First-principles data

formula  symmetry  case  method  remark  result  experimental value
AlInP2  No. 156  substitutional silicon on the aluminum site (Si_Al), sublattice concentration 1/9  LDA  doubtful: it includes the strain energy of another functional's geometry  substitution energy 1.78 eV  -
Pt2SSe3  -  atomically thin sheet  GFN1-xTB (tight binding)  doubtful: the cell and its end members may not have kept one structure  ΔE_mix vs. isostructural 2D PtS2 and 2D PtSe2 -9.302 meV per atom  -
Al2InO6Sc  No. 146  neutral aluminum vacancy (V_Al) (site 2 of 2), periodic cell with 40 atoms  PBEsol  -  total spin magnetic moment of the cell 3 μ_B; highest spin moment of any atom 0.311 μ_B  -
CCrS  No. 31  (100)-oriented surface, slab thickness = 4.3 Å  PBEsol  doubtful  mean NN distance 1.784 Å; vertical distance between the film's topmost and bottommost nuclei 4.470 Å; minimum atomic pair distance r_min 1.720 Å  -
MoReS2Te2  No. 44  -  PBE  -  density of electronic states g(E) within roughly 0.4 eV on either side of the Fermi level 0.414 states/eV per atom  -
rock-salt HfN  Fm-3m  -  PBEsol  -  a-axis lattice constant 4.497 Å; mass per unit volume 14.06 g/cc; mean NN distance 2.248 Å; minimum atomic pair distance r_min 2.248 Å  a = 4.52 Å (experimental value quoted from Structure Reports), density = 13.94 g/cm³ (cubic, theoretical (X-ray) density)
CrHf2CN2  P3m1  -  AM05  -  density of electronic states g(E) within roughly 0.4 eV on either side of the Fermi level 0.261 states/eV per atom; near-EF spin polarization -3.14 %; highest spin moment of any atom 2.079 μ_B  -
C2NTa3  No. 155  -  MACE-MPA-0 (machine-learned potential)  -  formation enthalpy -0.50 eV/atom  -
MgO6SiSnZn  No. 146  -  HSE06@PBE  -  computed band gap Eg 4.40 eV  -
InAlCTe  R3m  (11-20) surface, 7.7 Å film  HSE06@PBE  -  valence band maximum below the vacuum level 5.32 eV  -
ZnSiN2  P3m1  (11-20) surface, 9.1 Å film  PBEsol  -  computed smallest valence-to-conduction band gap at the same k-point 1.085 eV  -
InTe  R3m  sheet, 2 layers  LDA  -  cleaving energy 0.17 J/m²  -
tiemannite (HgSe)  -  (110)-oriented surface, slab thickness = 15.5 Å  PBE+D3(BJ)  -  CBM depth below vacuum 5.09 eV  -
In2AlSbAs2  P3m1  (11-20) surface, 8.7 Å film  PBE+D3(BJ)  -  computed smallest valence-to-conduction band gap at the same k-point 0.970 eV  -
Pt6SSe10Te  -  atomically thin sheet  PET-OMat-S (machine-learned potential)  -  ΔE_mix vs. isostructural 2D Pt3Se5S and 2D Pt3TeSe5 -0.629 meV per atom  -
Al2GaInO6  No. 8  neutral oxygen vacancy (V_O) (site 2 of 6), 30-atom supercell, referenced to the pure elements  PBE  -  defect formation energy 5.87 eV  -
Li6ZnO4  P42/nmc  neutral H interstitial, 44-atom cell  PBE  -  total spin magnetic moment of the cell 1 μ_B; highest spin moment of any atom 0.150 μ_B  -
CoPd  No. 166  (11-20)-oriented surface, slab thickness = 9.2 Å  PBE  -  total magnetic moment per atom 1.08 μB/atom  -
Ca3LaSi8  No. 115  -  r2SCAN  -  a-axis lattice constant 4.337 Å; cell parameter along the c axis 13.42 Å  -
hcp Pb  P63/mmc  (0001) surface, 17.5 Å film  PW91  doubtful: it includes the strain energy of another functional's geometry  E_surf 0.24 J/m²  Pb (Fm-3m): mean surface energy = 0.62 J/m² (high temperature, printed temperature unit doubtful)
Bi4GeTe7  No. 164  neutral bismuth vacancy (V_Bi) (site 1 of 2), periodic cell with 36 atoms  rVV10  doubtful: the moment doesn't fit the electron count, so bands are partly filled on this k-mesh  total spin magnetic moment of the cell 0.739 μ_B; highest spin moment of any atom 0.069 μ_B  -
Ca2N  No. 166  (11-20)-oriented surface, slab thickness = 8.9 Å  WC  -  vacuum work function 1.19 eV  Ca2N (R-3m): work function = 2.6 eV (plane perpendicular to the anionic electron layer)
chalcopyrite CdGeP2  -  -  GLLB-SC  -  harmonic average of the effective mass of holes over crystal directions 0.207 m_e  -
Ga2PAs  P3m1  (11-20) surface, 5.9 Å film  PBEsol  -  valence band maximum below the vacuum level 5.46 eV  -
GeN4O2SiTi2  No. 1  -  PBEsol  -  bulk elastic modulus 94 GPa  -
Al5GaN6  No. 157  (10-10)-oriented surface, slab thickness = 14.1 Å  PBEsol  -  E_surf 2.40 J/m²  -
fcc Pd  -  (001)-oriented surface, slab thickness = 7.8 Å  r²SCAN+SOC  -  E_surf 1.75 J/m²  Pd (fcc, Fm-3m): mean surface energy = 2.1 J/m²
IrRu  No. 123  -  PET-OMAD-S (machine-learned potential)  -  θD from elastic constants 520.5 K  -
MoCrC2  P-3m1  (10-10) surface, 9.7 Å film  revPBE  doubtful  density of electronic states g(E) within roughly 0.2 eV on either side of the Fermi level 0.533 states/eV per atom  -
CuPt-ordered In2PAs  R3m  Sn substituting for In (next to 3 As and 1 P), 1 in 14  r2SCAN  doubtful  substitution energy 1.01 eV  -
HfO4Ti  No. 4  -  PBEsol  -  a-axis lattice constant 4.830 Å; b lattice parameter 4.922 Å; cell parameter along the c axis 5.077 Å  -
MnP-type NiSi  -  -  PBEsol  -  density of electronic states g(E) within roughly 0.4 eV on either side of the Fermi level 0.265 states/eV per atom  -